Computed values

HSE06 run on stannite Ag₂CdGeSe₄(100) surface, 8.8-Å-thick slab finished: electron affinity χ = 4.92 eV
PBEsol run on Ga3Al2BAs6 in P3m1, neutral B-on-Ga antisite (site 1 of 3), 48-atom cell, from the pure elements finished: formation enthalpy = 1.40 eV
r2SCAN run on Ti4SiBi2, (101) film, about 9 Å thick (on the ordered crystal's own axes), with Zr for the outermost Ti finished: density of states within about 0.2 eV of the Fermi energy = 1.024 states/eV per atom
r2SCAN+D3(BJ) run on BeZn2Se2Te in P3m1, (11-20) surface, 6.0 Å film finished: E_surf = 0.59 J m⁻²
PBEsol run on MnPtCo₂Ni₄B₈ in #8 finished: ΔEf = -0.33 eV per atom
PBEsol+DMFT run on BaMnFeAs₂ in #119, neutral Fe monovacancy, supercell of 25 atoms finished: largest long-lived d-shell local moment in the paramagnetic state = 3.457 μ_B, largest unscreened (instantaneous) d-shell local moment = 3.642 μ_B
HISS run on MgCd₇Ga in #42 finished: calculated Eg = 0.00 eV
LDA run on ZrAg₂(100) surface in #139, 3.5-Å-thick slab (remark: doubtful) finished: work function = 3.94 eV
r2SCAN run on Cu₅Si₁₀Ge₂P₁₃ in #8, closely spaced impurity pair finished: energy of the pair relative to the two isolated defects = -0.717 eV
HSE06 run on Mg₂RhGa in #194, neutral interstitial Rh, relative to the pure elements, supercell of 32 atoms (remark: doubtful: it includes the strain energy of another functional's geometry) finished: formation enthalpy = -2.05 eV
r2SCAN run on Sn₄GeTe₅(112̄0) surface in #166, 6.6-Å-thick slab (remark: doubtful: the cells may differ in a second way, such as a distortion that only some of them made, so their differences needn't come from the stated change) finished: ionization potential (IP) = 4.52 eV
AM05 run on NiAgF₂(112̄0) surface in #166, 5.8-Å-thick slab finished: net spin moment = 0.45 μB per atom
r2SCAN run on Ca₃LaTi₄O₁₂ in #6 finished: density of states within about 0.4 eV of the Fermi energy = 0.214 states/eV per atom
PBEsol run on Mo2Rh5Co in Amm2 finished: unit cell dimension a = 4.274 Å, lattice parameter b = 5.382 Å, cell parameter along the c axis = 9.328 Å
PET-OMAD-S (machine-learned potential) run on Ti₂PdSi₂ in #12, neutral Si antisite on the Pd site, relative to the pure elements, supercell of 30 atoms finished: formation enthalpy = 1.08 eV
LDA run on Si₄C(101) surface in #141, 10.4-Å-thick slab (remark: doubtful: it includes the strain energy of another functional's geometry) finished: E_surf = 1.22 J m⁻²
r2SCAN run on BeCdSnPbAs₄ in #5 finished: average nearest-neighbor distance around Pb (CN = 4) = 2.705 Å
r2SCAN run on MnAlB(010) surface in #12, 5.8-Å-thick slab finished: density of states within about 0.2 eV of the Fermi energy = 0.296 states/eV per atom, spin polarisation in the vicinity of the Fermi level = -68.11 %, largest single-site spin moment (m_max) = 3.053 μ_B
r2SCAN run on MgCuSi in #157, neutral Mg antisite on the Si site (next to 3 Cu and 6 Mg), supercell of 27 atoms finished: density of states within about 0.4 eV of the Fermi energy = 0.336 states/eV per atom
PBEsol run on ScIn₃GaN₅ in #44 finished: min. optical phonon freq. at Γ (imag. as negative) = 75.37 cm⁻¹
HSE12s run on MoCr(110) surface in #221, 10.5-Å-thick slab finished: work function = 4.72 eV
r2SCAN run on Fe₄CoPt₃(100) surface in #139, 3.8-Å-thick slab (remark: doubtful) finished: spin polarisation in the vicinity of the Fermi level = -63.31 %
HSE06 run on potassium bismuth sulfide (KBiS₂) in #164, neutral Bi monovacancy, supercell of 36 atoms finished: calculated largest energy gap near the Fermi level = 1.792 eV, calculated occupied-unoccupied gap = 0.000 eV, largest single-site spin moment (m_max) = 0.141 μ_B; vs lab value: KBiS2 (R-3m): optical gap = 1.55 eV (at room temperature, by diffuse reflectance, on a powder)
MACE-MPA-0 (machine-learned potential) run on CdZnI₄ in #115, neutral I monovacancy (next to 2 Zn), relative to the pure elements, supercell of 24 atoms (remark: doubtful: it includes the strain energy of another functional's geometry) finished: formation enthalpy = 2.16 eV
r2SCAN run on strontium stannate (SrSnO₃) in #74, P at the O position (4-fold site), 2.78% P doping finished: unit cell dimension a = 5.791 Å, lattice parameter b = 8.070 Å, cell parameter along the c axis = 5.820 Å, mean dopant-site bond length (CN = 2) = 2.393 Å, volume change per atom = 2.521 %
LDA run on CdSnWO₆ in #102, neutral Cd monovacancy, supercell of 36 atoms (remark: doubtful: the moment doesn't fit the electron count, so bands are partly filled on this k-mesh) finished: net magnetic moment of the simulation cell (spin only) = 1.798 μ_B, largest single-site spin moment (m_max) = 0.319 μ_B
PET-OMAD-S (machine-learned potential) run on MgCdTa₂Cu₈ in #115 finished: mean atomic volume = 13.4 Å^3/atom
r2SCAN run on La₂Y₂O in #123, neutral Y antisite on the La site, supercell of 30 atoms finished: density of states within about 0.4 eV of the Fermi energy = 0.962 states/eV per atom
PBEsol run on InBPAs in Pmm2, neutral B vacancy, 32-atom cell, from the pure elements finished: formation enthalpy = -0.38 eV
PET-OMat-S (machine-learned potential) run on BaCaIrZn₆ in #156 finished: bulk modulus = 47 GPa
PBEsol run on Fe₂AgAl₃ in #123 finished: min. optical phonon freq. at Γ (imag. as negative) = 82.23 cm⁻¹
PET-MAD-S 1.6+D3(BJ) (machine-learned potential) run on HfTiS₄ in #12, atomically thin sheet, 4 layers thick finished: energy of cleavage = 0.43 J m⁻²